Calculated properties

With PBEsol, we obtain for MnFePd6 in P4/mmm a density of 11.01 g cm⁻³, an average nearest-neighbour interatomic distance of 2.699 Å, an a-axis length of 5.425 Å, a lattice constant c of 3.839 Å and a mean distance d_avg of the 12 nearest atoms from the Pd site of 2.713 Å.

Calculations on Al3GaO6 in Cm (+4.5% biaxial strain in the (010) plane) with HSE06@PBE yield a calculated Eg^dir of 5.061 eV. Measurements on Al3GaO6 (alloy, R-3c) find a band gap of 7.88 eV (film, XPS energy-loss onset).